Calculated properties

formula, space group, system, lab value, theory, remark, result
Cd3 Mg3 Se5 Te1, P3m1, "substitutional iodine on the selenium site (ISe) (site 5 of 5), 1 out of 20", -, r²SCAN+D4, -, theoretical largest energy gap near the Fermi level 0.893 eV; theoretical energy of the lowest unoccupied state relative to the highest occupied state 0.000 eV
Al1 Cr1 S4 Zn1, Imma, "neutral sulfur vacancy (VS) (next to 1 Al, 2 Cr and 1 Zn), periodic cell with 28 atoms", -, hybrid DFT (HSE06), -, theoretical largest energy gap near the Fermi level 1.276 eV; theoretical energy of the lowest unoccupied state relative to the highest occupied state 1.276 eV; net spin magnetisation per cell 12 Bohr magnetons; maximum local spin moment 3.042 Bohr magnetons
Hf1 S1 Se3 Ti1, -, "substitutional vanadium on the titanium site in a sheet, 1 out of 6", -, hybrid DFT (HSE06), "doubtful: the moment doesn't fit the electron count, so bands are partly filled on this k-mesh", theoretical largest energy gap near the Fermi level 0.577 eV; theoretical energy of the lowest unoccupied state relative to the highest occupied state 0.000 eV; net spin magnetisation per cell 1.568 Bohr magnetons; maximum local spin moment 1.818 Bohr magnetons
RbMgSbBr6, P312, "Te substituting for Br, 5.56% Te", -, DD-r²SCANH, doubtful, theoretical largest energy gap near the Fermi level 2.719 eV
scheelite-type SrCrO4, -, "substitutional tungsten on the chromium site (WCr), 1 out of 4", "undoped SrCrO4 (P21/c): band gap 2.44 eV (powder, UV-visible diffuse reflectance)", LDA+U, -, theoretical largest energy gap near the Fermi level 2.836 eV; theoretical energy of the lowest unoccupied state relative to the highest occupied state 2.836 eV
Ga4 In4 S3 Se5, P3m1, "neutral indium vacancy (VIn) (site 4 of 4), periodic cell with 48 atoms", -, HSE06+D3(BJ), -, theoretical largest energy gap near the Fermi level 0.444 eV; theoretical energy of the lowest unoccupied state relative to the highest occupied state 0.000 eV
Tl2SiSe3, P-1, -, Tl2SiSe3 (phase not stated): band gap 2.1 eV, DFT (PBEsol), -, theoretical largest energy gap near the Fermi level 1.277 eV; theoretical energy of the lowest unoccupied state relative to the highest occupied state 1.277 eV
Sr3Sc2O6, I4/mmm, "Ba substituting for Sr (8-fold site), 1 in 9", -, hybrid DFT (HSE06), -, theoretical largest energy gap near the Fermi level 3.806 eV; theoretical energy of the lowest unoccupied state relative to the highest occupied state 3.806 eV
I1 Na1 Ni1 O6, P312, "neutral oxygen vacancy (VO), periodic cell with 27 atoms", -, DD-RSH-CAM, -, theoretical largest energy gap near the Fermi level 1.854 eV; theoretical energy of the lowest unoccupied state relative to the highest occupied state 1.854 eV
Al11 As9 Ga3 P6 Zn1, Cm, -, -, hybrid DFT (HSE06), -, theoretical largest energy gap near the Fermi level 2.052 eV; theoretical energy of the lowest unoccupied state relative to the highest occupied state 0.000 eV
Rb1 S1 Tl1, P3m1, "substitutional nitrogen on the sulfur site (NS), 1 out of 9", -, DD-r²SCANH, -, theoretical largest energy gap near the Fermi level 2.114 eV; theoretical energy of the lowest unoccupied state relative to the highest occupied state 2.114 eV; net spin magnetisation per cell 1 Bohr magnetons; maximum local spin moment 0.593 Bohr magnetons
Mo1 Se3 Te5 W3, Cm, -, -, M06-SX, -, theoretical largest energy gap near the Fermi level 1.341 eV; theoretical energy of the lowest unoccupied state relative to the highest occupied state 1.341 eV
tetragonal spinel GeCu2O4, -, "substitutional selenium on the oxygen site (SeO), 1 out of 16", -, PBEsol+U, "doubtful: the moment doesn't fit the electron count, so bands are partly filled on this k-mesh", theoretical largest energy gap near the Fermi level 0.239 eV; theoretical energy of the lowest unoccupied state relative to the highest occupied state 0.000 eV
Ba1 O3 Si1, P212121, "substitutional germanium on the silicon site (GeSi), 1 out of 8", -, DD-RSH-CAM, -, theoretical largest energy gap near the Fermi level 8.441 eV; theoretical energy of the lowest unoccupied state relative to the highest occupied state 8.441 eV
O5 Ta2, Pmmn, "substitutional chromium on the tantalum site (CrTa), with 25% chromium", undoped O5 Ta2 (phase not stated): band gap 4.2 eV (300 K), PBEsol+U, -, theoretical largest energy gap near the Fermi level 0.835 eV; theoretical energy of the lowest unoccupied state relative to the highest occupied state 0.835 eV
Ag3 As1 Se4, Pmn21, "substitutional bismuth on the arsenic site (BiAs), 1 out of 4", -, r²SCAN+D3(BJ), -, theoretical largest energy gap near the Fermi level 0.804 eV; theoretical energy of the lowest unoccupied state relative to the highest occupied state 0.000 eV
Al2 Cu1 I1 Se3, Cm, "substitutional cadmium on the copper site (CdCu), with 16.7% cadmium", -, DFT (r2SCAN), -, theoretical largest energy gap near the Fermi level 1.445 eV; theoretical energy of the lowest unoccupied state relative to the highest occupied state 0.000 eV
Hg3STe2, C2, "Sb substituting for Te, 1 in 8", -, vdW-DF2, -, theoretical largest energy gap near the Fermi level 0.612 eV; theoretical energy of the lowest unoccupied state relative to the highest occupied state 0.000 eV
F4 Pd1, I41md, "substitutional gold on the palladium site (AuPd), 1 out of 8", -, DFT (PBEsol), -, theoretical largest energy gap near the Fermi level 0.320 eV; theoretical energy of the lowest unoccupied state relative to the highest occupied state 0.320 eV
Br6 Cd1 Cs1 Sc1, P312, "substitutional selenium on the bromine site (SeBr), 1 out of 18", -, HISS, doubtful, theoretical largest energy gap near the Fermi level 2.313 eV
Ca1 Cs2 Se2, C2/c, -, -, DFT-LDA, -, theoretical largest energy gap near the Fermi level 2.025 eV; theoretical energy of the lowest unoccupied state relative to the highest occupied state 2.025 eV
Ca1 Mo2 O4, Imma, -, -, r²SCAN+rVV10, -, theoretical largest energy gap near the Fermi level 0.906 eV; theoretical energy of the lowest unoccupied state relative to the highest occupied state 0.906 eV
K3NiO2, P41212, "Co substituting for Ni, 1 in 4", -, r²SCANh, -, theoretical largest energy gap near the Fermi level 2.238 eV; theoretical energy of the lowest unoccupied state relative to the highest occupied state 2.238 eV; net spin magnetisation per cell 5 Bohr magnetons; maximum local spin moment 1.904 Bohr magnetons
Y2GeO5, C2/c, "As substituting for Ge, 1 in 4", -, DFT (r2SCAN), -, theoretical largest energy gap near the Fermi level 2.132 eV; theoretical energy of the lowest unoccupied state relative to the highest occupied state 1.288 eV